Calculated properties

Formula	Space group	System	lab value	Functional	Remark	Result
BeLi₂SiTe₄	I4̄	at a pressure of 2 GPa	-	r2SCAN meta-GGA	-	static relative permittivity 8
BrFr₂I₄P	I4mm	-	-	DFT (PBEsol)	-	average high-frequency dielectric constant 4.238; mean long-wavelength refractive index 2.059
Ca2Rh3Sb	R-3m	on the lattice of Ca2Rh3As	-	DFT (PBEsol)	-	computed band gap Eg 0.0 eV
Cs2Li2SnO4	C2/m	-	-	r2SCAN meta-GGA	-	⟨dNN⟩ (Cs site, 18-fold coordination) 3.322 Å
BaZrF6	Fm-3m	-	-	GW (G₀W₀@r2SCAN)	-	computed band gap Eg 10.7 eV
AsNb	I4₁md	-	highest zone-centre phonon 268 cm⁻¹ (at room temperature, by Raman spectroscopy, on a single crystal)	r2SCAN meta-GGA	without LO-TO splitting	highest Γ-point phonon frequency 268 cm^-1
CuMoTi₂	P4/mmm	-	-	HSE06 hybrid DFT	-	average volume per atom 15 Å^3/atom
Ba2BiNbO6	R-3	-2% biaxial strain in the (0001) plane	Ba2BiNbO6 (double perovskite, R-3): band gap 2.8 eV (film, 300 K, UV-vis-NIR absorption)	MS1	-	computed band gap Eg 2.3 eV
Lu₂PdPt	Fm3̄m	-	-	HSE06 hybrid DFT	-	computed band gap Eg 0.0 eV
Ag	Fm3̄m	-1% axial strain in the [110] direction	unstrained Ag (Fm-3m): volume 17.06 Å³/atom (diffraction)	r2SCAN meta-GGA	-	average volume per atom 17 Å^3/atom
ZnGePAs	R3m	at 2 GPa	-	OFR2	-	average DOS within approximately ±0.2 eV of the Fermi level 0.059 states/eV per atom
C15b Cu₄MgSn	-	ε_biax = +2% in the (001) plane	-	HSEsol	-	average DOS within approximately ±0.2 eV of the Fermi level 0.121 states/eV per atom; strain energy per atom 6.199 meV/atom; average of the two in-plane principal stresses (tension taken as positive) 3.392 GPa